DFT results

Within HSE06, 3C-SiC (space group F-43m) is found to have a calculated minimum direct energy gap of 5.73 eV. In the lab, SiC (F-43m) shows a smallest direct gap of 6.0 eV (cubic, 300 K).

Within PBE, rhombohedral ScKS₂ (space group #166) is found to have a volume per atom of 23 Å³/atom. When it is measured, the volume is 22.76 Å³/atom (292 K, diffraction).

Si: silicon with 1 B added and 3 Si removed, structure 35802d was studied in r²SCAN, where its E_rel (start = 0) equals -2.49 eV.

hexagonal ScLiCs₂Br₆ (space group #187) was studied in r2SCAN+rVV10, where its formation energy per atom equals -2.0 eV atom⁻¹.

Within r2SCAN+U, orthorhombic VMgO₃ (space group #63) is found to have a volume per atom of 14 Å³/atom. When VMgO3 (Cmmm) is measured, the volume is 13.88 Å³/atom (diffraction).

Within r2SCAN+rVV10, against HSE06's band edges, a tellurium atom occupying an iodine lattice site in trigonal ThPbI₆ (space group #163) is found to have a deepest defect level measured from the nearest band edge of 1.07 eV, a depth of the donor charge transition level from the CBM of 2.17 eV and a height of the impurity acceptor level above the valence-band edge of 1.07 eV.

Within HSE06, K2NiF4-type Ca₂SiO₄ is found to have a calculated minimum direct energy gap of 6.94 eV.

Within r2SCANh, monoclinic Nb₂Ba₅O₁₀ (space group #5) is found to have a volume per atom of 16 Å³/atom.

the NV⁻ center in diamond with Ge at both the cap and back sites under (+2, +2, +2)% strain was studied in our DFT code (r2SCAN), where its no-phonon line energy equals 1.426 eV, its electron–phonon coupling strength (Huang–Rhys factor S) equals 2.17 and its linear Stark dipole along the z axis equals 1.92 D.

Within VASP (r2SCAN), Si doped with 4×10¹⁴ cm⁻³ Ga under +0.32% strain (remark: the next with an even envelope) is found to have an energy difference between the ground state and the next level of 23.6 meV.

a 1 µm, 1×10¹⁵ cm⁻³ doped GaP layer was studied in VASP (PBE), where its reverse breakdown voltage equals 41.2 V and its electron ionization threshold energy equals 2.74 eV.

tetragonal InTh₂As (space group #123) was studied in r²SCAN, where its net magnetization equals 0.0 Bohr magnetons per atom.

monoclinic AlScCu₂O₄ (space group #12) was studied in HSE06, where its volume per atom equals 11 Å³/atom.

orthorhombic CdPt₃ (space group #51) was studied in PBE, where its net magnetization equals 0.0 Bohr magnetons per atom.

Within r2SCAN+rVV10, tetragonal Cd₂Re₆Mo₂Ti₉ (space group #139) is found to have a formation energy per atom of -0.3 eV atom⁻¹.

Within PBE0, Li2GeO3 (space group Cmc21) is found to have a volume per atom of 11 Å³/atom. In experiments on it, the volume is 10.66 Å³/atom (diffraction).

cubic perovskite CdCsBr₃ was studied in r2SCAN+rVV10, where its ρ equals 4.86 g/cm³, its formation energy with respect to competing phases equals 18 meV/atom and its cohesive energy (E_coh) equals 2.79 eV atom⁻¹. In experiments on CdCsBr3 (hexagonal, P63/mmc), the density is 4.77 g/cm³.

cubic PtSrBaTe (space group #216) was studied in r2SCAN+rVV10, where its ρ equals 7.45 g/cm³ and its cohesive energy (E_coh) equals 4.42 eV atom⁻¹.

{Y12}[Sc6Al2](Al12)O48:Ce was studied in PBEsol, where its host lattice parameter equals 12.218 Å.

Within VASP (mBJ), an AlSb layer with thickness d = 1.4 µm and doping N = 3·10¹⁶ cm⁻³ is found to have a reverse breakdown voltage of 27.8 V, an electron ionization threshold energy of 2.58 eV and an electron drift velocity under breakdown conditions of 0.597 10⁷ cm/s.

orthorhombic TlHCO₂ (space group #52) was studied in HSE06, where its calculated band gap equals 4.4 eV.

Within r²SCAN, monoclinic Zn₂Cu₂S₃ (space group #8) is found to have a volume per atom of 19 Å³/atom.

orthorhombic IrCoCl₆ (space group #22) was studied in r2SCAN+rVV10, where its formation energy per atom equals -0.8 eV atom⁻¹.

the HSi–Si(CH₃) dimer structure (ε = −0.5%) was studied in Quantum ESPRESSO (PBE, equivalent core), where its Si 2p core-level shift of the right atom equals 0.39 eV.

Within HSE06, monoclinic YGeBr₂Cl₃ (space group #11) is found to have a calculated band gap of 4.4 eV.

hexagonal Nb₇Ti₃Ge₆ (space group #189) was studied in r²SCAN (remark: the magnetic order is undecided), where its net magnetization equals 0.1 Bohr magnetons per atom.

tetragonal Hf₂GeO₆ (space group #88) was studied in GLLB-SC, where its calculated difference between the direct and fundamental band gaps (GLLB-SC) equals 0.00 eV.

Within r²SCAN, Sr(OH)Br (space group C2/m) is found to have a volume per atom of 21 Å³/atom.

tetragonal Ga₃CuTm (space group #107) was studied in r²SCAN, where its formation energy per atom equals -0.5 eV atom⁻¹.

Within r²SCAN, a neutral silicon-site vacancy in maleevite (BaSi₂B₂O₈) is found to have a net magnetic moment of the vacancy supercell relative to the pristine supercell of 0.00 μ_B.

sodium-doped SnS with a dopant concentration of 10^19 cm⁻³, annealed at 275 °C after growth at 700 °C, an anion share of 1 and a hydrogen partial pressure of 10^−2.5 bar was studied in VASP (PBEsol with hybrid band edges) (remark: hydrogen from H2 or its compound with the anion, whichever gives it the lower chemical potential), where its log10 of the hole concentration in cm⁻³ equals 19.89, its acceptor transition level relative to the VBM equals 0.00140 eV, its base-10 logarithm of the equilibrium solubility in cm⁻³ equals 20.55 and its supersaturation (μ − μ_sat) equals -0.499 eV.

Within r²SCAN, rhombohedral NaAsF₆ is found to have a self-trapping energy EST of a hole of 1.82 eV and a hole polaron level above the VBM of 4.56 eV.